Simulation summary

Task: estimate the HSE06 result for Mg₂Se₄TeZn₃ [#160] (uniaxially strained by -1.2% along [11̄00]).
Answer: lowest optical phonon at the zone centre (negative if imaginary) 28.64 cm⁻¹

Q: What does HSE06+BSE give for MgSe₃Zn₂ [#36]?
A: The refractive index at 589 nm with excitons is 2.708.

Task: estimate the PBEsol result for ordered Mg₀.₂₅Zn₀.₇₅Se [#6].
Answer: static dielectric constant 9.4

Task: estimate the PET-OMAD-S (machine-learned potential) result for C₆Si₅Sn [#21].
Answer: volume 11.1 Å³ per atom

Q: What does r2SCAN give for CaTiSiO5 [C2/c]?
A: The formation energy is -3.33 eV per atom.
When CaTiSiO5 (titanite, P21/c) is measured, the formation enthalpy is -2601.4 kJ/mol (298.15 K).

Task: estimate the rev-vdW-DF2 result for rhombohedral boron nitride (1.5 GPa).
Answer: volume 8.6 Å³ per atom
Experiment gives BN (F-43m) at ambient pressure a volume of 5.91 Å³/atom (diffraction).

Q: What does PBEsol give for GdO₄Sr [#8] (remark: doubtful: the cells may be in different spin or electronic states, so their differences needn't come from the stated change; without LO-TO splitting)?
A: The highest zone-center phonon frequency is 1048 cm⁻¹.

Task: estimate the PBEsol result for AlNi₂Pt [#119].
Answer: density of states within about 0.2 eV of the Fermi level 1.204 states/eV per atom, mean Fermi velocity 2.144 10⁵ m/s, spin polarisation near the Fermi level -23.74 %, shear modulus (Hill average) 77.29 GPa, Young's modulus (Hill average) 207.2 GPa and elastic constant C11 282.9 GPa

Q: What does PBEsol give for CuLa₃Se₇Sn [#173] (uniaxially strained by -3% along [112̄0])?
A: The lowest optical phonon at the zone centre (negative if imaginary) is 36.46 cm⁻¹.

Task: estimate the PBEsol result for Hf2ZrGa3 [Cmmm].
Answer: density of states within about 0.2 eV of the Fermi level 0.653 states/eV per atom, shear modulus (Hill average) 59.05 GPa, Young's modulus (Hill average) 152.5 GPa, Poisson's ratio (Hill average) 0.291, longitudinal speed of sound in a polycrystal 4.434 km/s and transverse speed of sound in a polycrystal 2.407 km/s

Q: What does PBEsol+SOC give for LiGaF4 [Cmmm]?
A: The mean electron effective mass is 0.62 electron masses.

Task: estimate the r2SCAN result for Ba₂BrLiO₂ [#166].
Answer: lowest optical phonon at the zone centre (negative if imaginary) 41.04 cm⁻¹, mean electronic relative permittivity 3.174, long-wavelength refractive index (mean over directions) 1.782 and birefringence (extraordinary less ordinary index) -0.127

Q: What does HSE06+D3(BJ) give for Hf5C [R-3m]?
A: The computed band gap is 0.00 eV.

Q: What does PBEsol give for La₆MoO₁₂ [#148] (-0.75% biaxial strain parallel to (101̄0))?
A: The lowest optical phonon at the zone centre (negative if imaginary) is 83.08 cm⁻¹, the mean electronic relative permittivity is 5.072 and the long-wavelength refractive index (mean over directions) is 2.252.

Q: What does PBEsol give for RhV [#221] (in the unit cell of VCo)?
A: The mean distance to the nearest neighbour is 2.474 Å and the mean distance from the Rh site to its 8 nearest neighbours is 2.474 Å.

Task: estimate the HSE06 result for Cu₂FePd [#99] (remark: doubtful: the run may have ended in a false, metastable or unconverged electronic or spin state).
Answer: density of states within about 0.2 eV of the Fermi level 0.336 states/eV per atom and spin polarisation near the Fermi level -37.47 %

Task: estimate the PBEsol result for PtRuSc₂ [#123] (+1% biaxial strain parallel to (100)) (remark: doubtful).
Answer: density of states within about 0.2 eV of the Fermi level 0.243 states/eV per atom and mean Fermi velocity 5.136 10⁵ m/s

Q: What does rev-vdW-DF2 give for SSe₃Sn₃Te₂ [#156]?
A: The volume is 28.2 Å³ per atom.

Q: What does PBEsol give for PtRhScSn [#119] (remark: without LO-TO splitting)?
A: The highest zone-center phonon frequency is 271 cm⁻¹.

Q: What does r2SCAN give for Bi₃PdZr₂ [#115] (in the unit cell of Zr₂PdSb₃) (remark: without LO-TO splitting)?
A: The highest zone-center phonon frequency is 191 cm⁻¹.

Q: What does MACE-MPA-0 (machine-learned potential) give for HgS₃Zn₂ [#24]?
A: The formation energy is -0.41 eV per atom.

Task: estimate the r2SCAN+SOC result for CaMn2P2 [P-3m1] (-1.5% uniaxial strain along [0001]).
Answer: density of states within about 0.2 eV of the Fermi level 0.642 states/eV per atom, largest spin moment on one atom 2.997 μB and largest orbital moment on one atom, in size 0.006 μB
As measured, CaMn2P2 (P-3m1) has an ordered moment of 4.2 μB (for Mn, give or take 0.5, at a low temperature, by neutron diffraction, on a single crystal).

Q: What does PET-OMat-S (machine-learned potential) give for NiO₆ScSiY [#146]?
A: The shear modulus (Hill average) is 77.02 GPa, the Young's modulus (Hill average) is 199.6 GPa, the highest zone-centre vibration of the computed cell is 726.7 cm⁻¹, the energy of mixing from NiY2SiO6 and NiSc2SiO6 in the R-3 structure is 9.209 meV/atom, the Poisson's ratio (Hill average) is 0.296 and the longitudinal speed of sound in a polycrystal is 7.233 km/s.

Q: What does PBEsol give for FHLi₂ [#12]?
A: The static dielectric constant is 9.8.